* Ba1 Ca1 O6 Ra1 Te1 [No. 216]: HSE06 calculated E_g (direct) 4.997 eV
* Ag2Ga2S3Se [C2]: PBEsol calculated E_g (direct) 0.756 eV
* B2 Ba1 S6 Si1 [No. 1]: HSE06 calculated E_g (direct) 3.885 eV
* Ag1 Ca1 F6 Y1 [No. 143]: r2SCAN calculated E_g (direct) 4.276 eV
* tetragonal BaO₂ [No. 139], +1.5% shear strain between [001] and [110]: HSE06 calculated E_g (direct) 3.798 eV, energy difference ΔE with respect to the unstrained lattice 0.333 meV atom⁻¹, τ_shear 0.502 GPa
* full-Heusler Ba₂AuSb: M08-HX calculated E_g (direct) 3.211 eV
* Cd4 Se5 Sn1 [No. 82]: HSE06 calculated E_g (direct) 2.095 eV
* Al3 As1 In2 P4 [No. 160]: PBEsol calculated E_g (direct) 0.973 eV
* Ag1 As1 Ba2 [No. 225]: HLE16 calculated E_g (direct) 0.874 eV
* CsTlGeCl5Br [Imm2]: HSE06 calculated E_g (direct) 2.934 eV
* Al2B3N4P [Imm2]: HSE06 calculated E_g (direct) 1.998 eV
* Ga1 O1 [No. 71], +4.5% biaxial strain in the (001) plane, other dimensions held: DD-PBE0 calculated E_g (direct) 2.497 eV
* Mg2 O3 Zn1 [No. 187]: M11 calculated E_g (direct) 10.09 eV
* ScAl3N4 [Amm2], at 8 GPa: HSE06 calculated E_g (direct) 4.460 eV
* ordered Mg₀.₇₅Zn₀.₂₅O [No. 129], -1.5% biaxial strain in the (001) plane: PBEsol calculated E_g (direct) 3.531 eV
* hexagonal delafossite ScCuO₂, +2% uniaxial strain along [0001], other dimensions held: DD-r²SCANH calculated E_g (direct) 4.157 eV; vs measured: unstrained ScCuO2 (3-layer polytype, R-3m): optical gap 3.88 eV (powder, UV-vis absorption spectra)
* KGaC2O6 [R-3]: AM05 calculated E_g (direct) 4.591 eV
* Al3 As2 In1 Sb2 [No. 160]: HSEsol calculated E_g (direct) 0.942 eV, harmonic mean of the directional hole effective masses 0.185 m₀
* B4 MgSe, +2.4% biaxial strain in the (10-10) plane, other dimensions held: PBEsol calculated E_g (direct) 2.345 eV; vs measured: unstrained MgSe (zinc blende, F-43m): band gap 4.05 eV (300 K)
* normal spinel MgAl₂O₄, -3% biaxial strain in the (110) plane: HSE06 calculated E_g (direct) 7.369 eV
* I3 Sc1 [No. 148], +1.5% biaxial strain in the (0001) plane: rVV10 calculated E_g (direct) 2.018 eV
* Ba3 Hf4 O12 Sr1 [No. 38], +1.2% biaxial strain in the (001) plane: HSE12 calculated E_g (direct) 5.820 eV
* Ga1 In1 O4 Zn1 [No. 160], -1% biaxial strain in the (0001) plane: vdW-DF3-opt2 calculated E_g (direct) 1.111 eV; vs measured: unstrained Ga1 In1 O4 Zn1 (R-3m): band gap 3.5 eV (single crystal)
* Al4 As2 Ga1 P3 [No. 119]: PBE0 calculated E_g (direct) 2.846 eV